DFT results

When Mo2ReS6 in Cm (-1.5% biaxial strain in the (001) plane) is calculated with PBE+D3(BJ), the electronic density of states near the Fermi level (within about 0.2 eV) is 0.418 states/eV per atom, the energy difference ΔE with respect to the unstrained lattice is 3.443 meV/atom and the ⟨σ∥⟩ (tension positive) is -2.480 GPa. Experiment gives unstrained CaO (Fm-3m) a static permittivity of 11.8 (283 K, at 2 MHz). We ran GGA-PBE on B1 burnt lime (+3% biaxial strain in the (001) plane, other dimensions held) and found that its static dielectric constant κ is 21.8. We ran GGA-PBE on Ru3MnO8 in C2/m (+1.5% biaxial strain in the (001) plane) and found that its net spin moment is 0.15 μ_B/atom. We ran vdW-DF on ReSTe in P6_3mc and found that its bulk modulus B is 22 GPa. We ran PET-OMAD-S (machine-learned potential) on AgInSb2 in C2/m (remark: without LO-TO splitting) and found that its highest phonon wavenumber at q = 0 (without LO–TO splitting) is 134 cm-1. Experiment gives MgZn2O3 (alloy, P63mc) a band gap of 3.99 eV (film, optical transmission). We ran GGA-PBEsol on MgZn2O3 in Cm (Cm order with 50% unlike pairs) and found that its calculated lowest direct bandgap is 1.494 eV. When Ni7Pt in Fm-3m is calculated with GGA-PBE, the net spin moment is 0.62 μ_B/atom. We ran MACE-MPA-0 (machine-learned potential) on an atomically thin sheet of tantalum(IV) selenide (TaSe2) (+1.5% uniaxial strain along a shortest lattice vector, other dimensions held) (remark: without LO-TO splitting) and found that its highest phonon wavenumber at q = 0 (without LO–TO splitting) is 245 cm-1.